rhombohedral NaSr₃BiO₆ [R-3c], uniaxial [1-100] strain of +2.4% by MACE-MPA-0 (machine-learned potential) -> volume 16 Å³/atom
BN [F-43m], +2.4% uniaxial strain along [110] by PBE -> volume 6 Å³/atom; vs observed: unstrained BN (F-43m): volume 5.91 Å³/atom (diffraction)
tetragonal BaAl₂HfO₆ [P4/mmm] by MACE-MPA-0 (machine-learned potential) -> volume 11 Å³/atom
rhombohedral Ba₂LaSbO₆ [R-3] by PBE -> hole mass (harmonic mean over directions) 7.490 m_e
monoclinic InSe, +3.6% biaxial strain in (001), no Poisson relaxation by PBE+D3(BJ) -> hole mass (harmonic mean over directions) 0.251 m_e, energy relative to the unstrained cell 23.65 meV/atom, mean in-plane stress, positive in tension 3.750 GPa; vs observed: unstrained InSe (3-layer polytype, R3m): hole mass 0.73 m_e (in the basal plane, photoluminescence of acceptor levels)
InAl2NP2 [I-4m2] by LDA -> energy of formation -0.6 eV/atom
TaSi5C4Ge2 [P3m1] by SevenNet-0 (machine-learned potential) -> lowest optical phonon at the zone centre (negative if imaginary) -28.69 cm⁻¹
orthorhombic Zr₃GeO₈ [Immm], uniaxial [010] strain of -2% by PBE -> volume 12 Å³/atom; vs observed: unstrained Zr3GeO8 (I-42m): volume 10.91 Å³/atom (diffraction)
monoclinic Li₄SbTaO₆ [C2] by MACE-MPA-0 (machine-learned potential) (remark: without LO-TO splitting) -> top optical phonon 657 cm-1
cubic LiAg₇ [Fm-3m], uniaxial [110] strain of +0.8% by PET-OMAD-S (machine-learned potential) -> volume 16 Å³/atom
tetragonal KMgBi [P4/nmm] by RPBE -> volume 36 Å³/atom
MgHg3Zn2S6 [P3m1], -0.75% uniaxial strain along [0001] by HSE06@PBE -> calculated smallest direct gap 1.249 eV
BaCd2P2 [P-3m1] by PET-OMAD-S (machine-learned potential) -> volume 25 Å³/atom
SnSi2Ge3 [I-4m2] by PBE -> calculated band gap 0.2 eV
trigonal AuCuSn₂ [P-3m1], uniaxial [0001] strain of -1.5% by LDA -> density of states within about 0.2 eV of the Fermi level 0.307 states/eV per atom, mean Fermi velocity 11.61 10⁵ m/s, uniaxial stress, positive in tension -2.591 GPa
hexagonal Ta₂Al₃C₄ [P6₃/mmc] by r2SCAN -> volume 11 Å³/atom
cubic Nb₃Ga [Pm-3m] by PBE -> volume 17 Å³/atom; vs observed: Nb3Ga (Pm-3n): volume 17.21 Å³/atom (diffraction)
monoclinic RuCoIr₂Si₈ [P2/m], uniaxial [010] strain of -3% by PBE -> volume 15 Å³/atom
tetragonal Y₄AlN₅ [I4/mmm], keeping the Sc₄AlN₅ lattice by PBEsol -> mean distance to the nearest neighbour 2.101 Å, mean distance from the Y site to its 6 nearest neighbours 2.224 Å
MgCd3O4 [P3m1] by PBE -> density 5.613 g/cm³, mean distance to the nearest neighbour 2.130 Å, lattice constant a 3.549 Å, lattice constant c 11.54 Å, mean distance from the Cd site to its 4 nearest neighbours 2.205 Å
hexagonal CdS [P6₃mc] by LDA -> mean electron mass 0.10 m_e; vs observed: CdS (wurtzite, P63mc): electron mass 0.208 m_e
BiCrO3 [P4mm] by PBE (remark: not the ground state) -> calculated band gap 0.0 eV; vs observed: BiCrO3 (C2/c): band gap 2.7 eV (approximate value)
hexagonal SiO₂ [P6₂22], -1% (0001) biaxial strain by PBE -> energy relative to the unstrained cell 1.395 meV/atom, mean in-plane stress, positive in tension -1.432 GPa
full-Heusler MnRh₂Ti by vdW-DF-C09 (remark: doubtful) -> mean Fermi velocity 3.619 10⁵ m/s